Calculations on ordered In0.4Al0.6P (No. 119) (at 3 GPa) with HSE06 yield a calculated energy band gap of 1.99 eV.

With r²SCAN, we obtain for M'-yttrium orthotantalate (No. 13) (-1.5% biaxial strain in the (010) plane) a cell length a of 5.039 Å, a cell parameter along the b axis of 5.540 Å, a lattice parameter c of 5.226 Å, a crystal density of 7.650 g cm⁻³, a mean nearest-neighbour distance of 1.963 Å and a distance from tantalum to the closest atom in its first coordination shell of 1.863 Å. Measurements on YTaO4 (M' monoclinic, P2/c) find a density of 7.55 g/cm³ (lightly doped phosphor). Measurements on YTaO4 (P2/c) find a = 5.108 Å (powder XRD, on the paper's own axes).

Calculations on Zr2Mo2C3 (R-3m) with PBEsol yield an enthalpy of formation of -0.59 eV per atom.

With PBEsol, we obtain for ScCu2NiB (No. 123) (on the lattice of ScIr2NiB) a near-Fermi-level density of states (DOS, window half-width ≈ 0.2 eV) of 0.558 states/eV per atom and a maximum atom-resolved spin moment of 0.000 μ_B.

With BEEF-vdW, we obtain for Sc2ZrPd2Pt (No. 71) a mean atomic volume of 19.3 Å^3/atom.

With PBEsol, we obtain for Mg2Cd2Hg2Te5S (No. 5) an enthalpy of formation of -0.50 eV per atom.

Calculations on silicon(IV) selenide (No. 182) with SevenNet-l3i5 (machine-learned potential) yield a lowest zone-centre optic mode frequency (negative when imaginary) of -79.32 cm^-1.

Calculations on NaAg4Cl5 (No. 139) (+1.5% uniaxial strain along [001]) with HSE06 yield a mean atomic volume of 22.2 Å^3/atom.